| Crystal | Space group | Case | Theory | Result | lab value |
|---|---|---|---|---|---|
| Cr2F5 | C2/c, no. 15 | [010] axis strained by -2.25%, remaining dimensions unchanged | DFT (PBE) | ⟨d_NN⟩ 1.932 Å; smallest first-neighbour distance of chromium 1.908 Å; d_max from Cr to its first coordination shell 1.987 Å | - |
| Ti8CN3 | C222, no. 21 | pressurized to 4 GPa | PW91 | near-Fermi-level density of states (DOS, window half-width ≈ 0.4 eV) 0.509 states/eV per atom | - |
| Ti2Ni2Cu2Al9 | P3m1, no. 156 | sheared by +3.38% between the [0001] and [11-20] axes | EAM (force field) | E_strained − E_unstrained 0.568 meV per atom; shear stress τ 0.333 GPa | - |
| CsCl-type RuAl | - | - | PET-OMat-S (machine-learned potential) | average volume per atom 13.6 A^3/atom | volume = 13.39 Å³/atom (diffraction) |
| ZnSiO3 | R32, no. 155 | - | rigid-ion Morse (force field) | bulk modulus 220 GPa | ZnSiO3 (clinopyroxene P21/c): bulk modulus = 68 GPa (high-pressure phase) |
| W | Im-3m | - | DFT (PBEsol) | elastic tensor component C44 152.7 GPa; Hill-averaged Poisson ratio 0.290; speed of sound (longitudinal, polycrystalline) 5.247 km s⁻¹; isotropic aggregate V_S 2.855 km s⁻¹; elastic Debye temperature θ_D 378.7 K | C44 = 151 GPa (bcc, single crystal, 298 K), Poisson's ratio = 0.29 (soft), longitudinal speed of sound = 5180 m/s (298 K, annealed), transverse speed of sound = 2879 m/s (bcc, polycrystal), Debye temperature = 384 K (bcc, 0 K, from elastic constants) |
| ZrSiC2 | P63mc | - | optB88-vdW | computed smallest valence-to-conduction band gap at the same k-point 0.906 eV | - |
| Sr2NbPbO6 | P4/mmm, no. 123 | - | vdW-DF-C09 | average volume per atom 14.8 A^3/atom | - |
| MgSn3Cd2O6 | P4mm, no. 99 | pressurized to 3 GPa | DFT (LDA) | m_e* 1.29 m₀ | - |
| LaYAl2O6 | R32, no. 155 | under biaxial strain of +2% in the (0001) plane | DFT (PBEsol) | m_e* 1.49 m₀ | - |
| W5Mo2C7 | Cm | +2.4% uniaxial strain along [001] | PET-OMAD-S (machine-learned potential) | average volume per atom 10.4 A^3/atom | - |
| RuNiCu | I4mm, no. 107 | - | DFT (PBEsol) | ΔH_f 0.17 eV atom⁻¹ | - |
| SrLaAlO4 | I4mm, no. 107 | - | HSE06@PBE | computed smallest valence-to-conduction band gap at the same k-point 5.213 eV | - |
| ordered Ga0.5Sc0.5N | P3m1, no. 156 | - | DFT (PBEsol) | computed smallest valence-to-conduction band gap at the same k-point 2.154 eV | - |
| ordered Ga0.875Al0.125N | Cm, no. 8 | - | DFT (PBE) | average volume per atom 11.6 A^3/atom | - |
| PtCu5Al2 | R-3m, no. 166 | pressurized to 4 GPa | DFT (r2SCAN) | near-Fermi-level density of states (DOS, window half-width ≈ 0.2 eV) 0.240 states/eV per atom | - |